Calculated properties

Within DFT (r2SCAN), Mo5C2 (C2/c) is found to have a V/N of 12.9 Å^3/atom. Within hybrid DFT (HSE06), PtGe₃O₈ (Cmmm) is found to have a V/N of 9.6 Å^3/atom. Within r2SCAN+rVV10, α-Mg₃Sb₂ is found to have a V/N of 25.9 Å^3/atom. Experimentally, it has a volume of 26.18 Å³/atom (diffraction). Within DFT (r2SCAN), DyFeB₄ (P4/mmm) is found to have a V/N of 10.1 Å^3/atom. P₂Se₃ (P2₁/c) was studied in r2SCAN+rVV10, where its V/N equals 25.3 Å^3/atom. TlScZr₂Se₆ (R3̄) was studied in r2SCAN+rVV10, where its V/N equals 30.3 Å^3/atom. Within DFT (r2SCAN), K₃BaTa₄O₁₂ (Im3̄m) is found to have a V/N of 13.0 Å^3/atom. MnCrVO₆ (P1̄) was studied in r2SCAN+U, where its V/N equals 11.3 Å^3/atom. Within DFT (r2SCAN), Ta₂OsIrSi₂ (Pmc2₁) is found to have a V/N of 14.7 Å^3/atom. Within DFT (r2SCAN), cubic spinel ZnGa₂O₄ is found to have a V/N of 10.3 Å^3/atom. B₂BiAs (P4̄m2) was studied in r2SCAN+rVV10, where its V/N equals 16.8 Å^3/atom. OF₂ (Imm2) was studied in rev-vdW-DF2, where its V/N equals 15.8 Å^3/atom. Within rev-vdW-DF2, Rb₆Ag₃O₂ (P3̄m1) is found to have a V/N of 33.7 Å^3/atom. Within DFT (r2SCAN), NaAg₃NiPdO₆ (R3c) is found to have a V/N of 12.2 Å^3/atom. MnPdPt₂O₆ (P2/m) was studied in r2SCAN+U, where its V/N equals 11.4 Å^3/atom. Within r2SCAN+rVV10, orthorhombic Cs₂CdI₄ (spin-restricted) is found to have a V/N of 47.9 Å^3/atom. In experiments on Cs2CdI4 (P21/m), the volume is 48.51 Å³/atom (diffraction). PdPtBe₄ (P4/mmm) was studied in DFT (r2SCAN), where its V/N equals 10.3 Å^3/atom. Within DFT (r2SCAN), Mn₂FeB₄ (Immm) is found to have a V/N of 8.2 Å^3/atom. Within DFT (r2SCAN), CsK6GaAs2 (C2/m) is found to have a V/N of 55.2 Å^3/atom. ZnGaON (Pmn2₁) (spin-restricted) was studied in DFT (r2SCAN), where its V/N equals 11.6 Å^3/atom. HgAl₂SiSb₄ (I4̄2m) was studied in DFT (r2SCAN), where its V/N equals 29.8 Å^3/atom. Ba₂YBiO₆ (R3̄) was studied in DFT (r2SCAN), where its V/N equals 15.9 Å^3/atom. As measured, Ba2YBiO6 (Fm-3m) has a volume of 15.73 Å³/atom (diffraction). Within DFT (r2SCAN), ZnAl2SiAs4 (I-42m) is found to have a V/N of 22.2 Å^3/atom. Within PBE0, CaFe2O4-type BaLa₂O₄ is found to have a V/N of 17.9 Å^3/atom.